DFT results

When ordered GeS0.2Te0.8 (010) (space group Cm) (6.1 Å slab) is calculated with DFT-r2SCAN (remark: doubtful: it includes the strain energy of another functional's geometry), the specific surface energy is 0.34 J m-2.
When a Sb substitutional on Ge (next to 1 Ge and 3 Si) in ordered Ge0.75Si0.25 (space group R3m) (sublattice concentration 1/21) is calculated with rSCAN, the calculated widest gap in the density of states around E_F is 0.549 eV and the calculated ε(lowest unoccupied) − ε(highest occupied) is 0.000 eV.
We ran DFT-r2SCAN on a neutral native Ti interstitial in Sn3TiS8 (space group R-3m) (24-atom supercell, referenced to the pure elements) and found that its formation energy E_f is -2.22 eV.
We ran DFT-r2SCAN on a (11-20) film of AlYO3 (thickness ≈ 8 Å, indices referred to the ordered cell) and found that its E_vac − E_CBM is 2.11 eV.
When a Mg substitutional on Tl (next to 3 Te and 1 Tl) in Ga2Tl2Se3Te (space group P3m1) (doped with 25% magnesium) is calculated with r2SCAN+D3(BJ) (remark: doubtful), the total spin magnetic moment of the cell is 0.234 μB and the max. atomic spin moment m_s is 0.067 μB.
When a Fe substitutional on Ni (site 3 of 3) in CuNi (space group P-6m2) (doped with 6.67% iron) is calculated with DFT-PBEsol (remark: doubtful), the change in average atomic volume is 0.524 %.
We ran DFT-PBE on a neutral Ru vacancy defect in CsCl-type GaRu (32-atom cell, Ru-rich growth conditions) and found that its formation energy E_f is 0.61 eV.
When a Sb substitutional on Mg (site 2 of 3) in Cd3Mg3SeTe5 (space group P3m1) (sublattice concentration 1/9) is calculated with DFT-r2SCAN, the cell length a is 4.571 Å, the length of lattice vector c is 22.51 Å, the average bond length at the dopant site (4 nearest neighbors) is 3.057 Å and the change in average atomic volume is 1.795 %.
We ran MACE-MPA-0 (machine-learned potential) on AlGaO3 (0001) (space group R-3) (8.8 Å slab) and found that its specific surface energy is 1.00 J m-2.
We ran DFT-r2SCAN on wurtzite AlP (space group P63mc) and found that its calculated band gap E_g is 2.30 eV. In the lab, AlP (zincblende, F-43m) shows a band gap of 2.45 eV (298 K, indirect).
When a sheet of 3R-MoS2 (space group R3m) (2 layers) is calculated with LAK (remark: doubtful), the ionization potential (IP) is 5.70 eV. Measurements on MoS2 (2H monolayer, P63/mmc) find an ionisation energy of 6.02 eV (monolayer, UPS).
When monoclinic SnCu2S3 (010) (5.8 Å slab) is calculated with HSEsol, the calculated band gap E_g is 0.87 eV.
When a neutral Ge vacancy (site 5 of 6) in Ge6Si (space group C2/m) (56-atom cell) is calculated with GFN1-xTB (tight binding), the calculated ε(lowest unoccupied) − ε(highest occupied) is 0.000 eV.
We ran DFT-PBEsol on ZnSn2MgO4 (space group Cmmm) and found that its volume per atom is 13.5 A^3/atom.
When a Te substitutional on Sb (site 2 of 5) in Al6Sb5As (space group Pm) (sublattice concentration 1/10) is calculated with DFT-PBEsol, the calculated widest gap in the density of states around E_F is 0.728 eV and the calculated ε(lowest unoccupied) − ε(highest occupied) is 0.000 eV.
When a neutral native Br interstitial in Sr2H2ClBr (space group P4mm) (24 atoms/cell) is calculated with DFT-PBEsol (remark: doubtful), the max. atomic spin moment m_s is 0.145 μB.
When MgZnSnO4 (space group Imma) is calculated with PW91, the mixing energy relative to Zn2SnO4 and Mg2SnO4 in the Fd-3m structure is -1.675 meV per atom.
When a Si substitutional on Ga (next to 4 As) in Al2Ga3P3As2 (space group Cm) (sublattice concentration 1/9) is calculated with DFT (LDA), the substitution energy E_sub is 1.43 eV.
We ran DFT-PBE on MnSbS2Br (010) (space group C2/m) (3.8 Å slab) and found that its max. atomic spin moment m_s is 4.617 μB.
When Ti3N2 (0001) (space group R-3c) (4.8 Å slab) is calculated with PET-OMat-S (machine-learned potential) (remark: doubtful), the specific surface energy is 2.61 J m-2.
We ran PET-MAD-S 1.6+D3(BJ) (machine-learned potential) on Ga3Al2InN6 (space group P1) and found that its bulk modulus B_0 is 190 GPa.
When the (110) surface of AuSn3 (space group P4/mmm) (6.3 Å film) is calculated with DFT-PBEsol, the specific surface energy is 0.55 J m-2.
When ordered In0.5Ga0.5N (110) (space group I-42d) (6.8 Å slab) is calculated with DFT (LDA), the E_vac − E_CBM is 4.97 eV.
When monoclinic HfO2 is calculated with DFT-PBE, the volume per atom is 11.8 A^3/atom. In the lab, it shows a volume of 11.53 Å³/atom (diffraction).
We ran DFT-PBEsol on Pt2Nb (001) (space group Immm) (4.2 Å slab) and found that its specific surface energy is 2.62 J m-2.
When a neutral C interstitial in CSi3 (space group P3m1) (36-atom cell, Si-rich) is calculated with r2SCAN+D4 (remark: doubtful: it includes the strain energy of another functional's geometry), the formation energy E_f is 0.07 eV.
When the (110) surface of LiCrRu2 (space group Fm-3m) (8.2 Å film) is calculated with DFT-PBE (remark: doubtful), the density of states within about 0.2 eV of the Fermi energy is 1.008 states/eV per atom.
When the (100) surface of rutile TiO2 (space group P42/mnm) (11.5 Å film) is calculated with DFT-PBEsol, the ionization potential (IP) is 7.64 eV. In experiments on TiO2 (P42/mnm), the ionisation energy is 8.2 eV ((110) face).
We ran DFT-PBEsol on ordered Hf0.25Zr0.75O2 (space group C222) and found that its E_f is -3.55 eV/atom.
When a neutral Si vacancy defect (site 2 of 2) in ordered Si0.75Ge0.25O2 (space group C2) (48 atoms/cell) is calculated with PBE+D3, the calculated widest gap in the density of states around E_F is 3.151 eV and the calculated ε(lowest unoccupied) − ε(highest occupied) is 0.672 eV.
We ran DFT (LDA) on W3Ge2Si4 (010) (space group C2/m) (6.8 Å slab) and found that its work function is 4.59 eV.
We ran DFT (LDA) on a sheet of Fe4SeS3 and found that its ⟨d_NN⟩ is 2.145 Å, its distance between the outermost atomic planes is 2.582 Å, its cell length a is 5.006 Å, its average distance from S to its 4 nearest neighbors is 2.129 Å and its average distance from Se to its 4 nearest neighbors is 2.268 Å.